First-principles data

With GGA-PBEsol, we obtain for Hf₂NbVN₄ in #12 (uniaxial strain ε = +0.8% along [010]) a net magnetic moment μ of 0.05 Bohr magnetons per atom. With GGA-PBE, we obtain for neodymium oxyselenide in #164 ((0001)-plane biaxial strain: -1%) a net magnetic moment μ of 1.20 Bohr magnetons per atom. Calculations on rock-salt cobalt(II) oxide in #225 (lattice parameters set to FeO values) with r²SCAN yield a net magnetic moment μ of 1.50 Bohr magnetons per atom. Calculations on MnZnO₂ in #141 with PW91 yield a net magnetic moment μ of 1.24 Bohr magnetons per atom. With GGA-PBE, we obtain for Li₂CoCl₄ in #65 ((001)-plane biaxial strain: -1.5%) a net magnetic moment μ of 0.43 Bohr magnetons per atom. As measured, unstrained Li2CoCl4 (Cmmm) has a saturation moment per atom of 0.34 μB (powder, in a saturating field, 2.5 K, SQUID magnetisation at 70 kOe). Calculations on Pb₂SbVO₆ in #38 with LAK yield a net magnetic moment μ of 0.17 Bohr magnetons per atom. Calculations on an isolated sheet of iron(II) chromate (uniaxial ΔL/L0 = -1.5% along the in-plane direction orthogonal to a shortest lattice vector) with GGA-PBE yield a net magnetic moment μ of 0.74 Bohr magnetons per atom. Calculations on Mn3FeNi3O8 in C2/m with r²SCAN yield a net magnetic moment μ of 0.10 Bohr magnetons per atom. With LDA+U, we obtain for cobalt carbonate in #167 a net magnetic moment μ of 0.00 Bohr magnetons per atom. With GGA-PBEsol, we obtain for CrFeCoSi in #216 (at 20 GPa) a net magnetic moment μ of 0.58 Bohr magnetons per atom. In experiments on CrFeCoSi (alloy, Fm-3m) at ambient pressure, the saturation moment per atom is 0.705 μB (saturation magnetization). Calculations on Eu₃Pt₇C₂ in #166 with PBE+U yield a net magnetic moment μ of 1.76 Bohr magnetons per atom. Calculations on Cd₃MnAs₂I₂ in #156 with HSE06 yield a net magnetic moment μ of 0.62 Bohr magnetons per atom. Calculations on Ca₂CoWS₆ in #225 (at 8 GPa) with AM05 yield a net magnetic moment μ of 0.07 Bohr magnetons per atom. Calculations on layered Li2MnO3 in C2/m (at 9 GPa) with LDA yield a net magnetic moment μ of 0.00 Bohr magnetons per atom. Calculations on Fe₃Co₂Pt in #164 with rSCAN yield a net magnetic moment μ of 2.26 Bohr magnetons per atom. Calculations on NiBrI in R3m (+3% biaxial strain in the (0001) plane) with GGA-PBE yield a net magnetic moment μ of 0.00 Bohr magnetons per atom.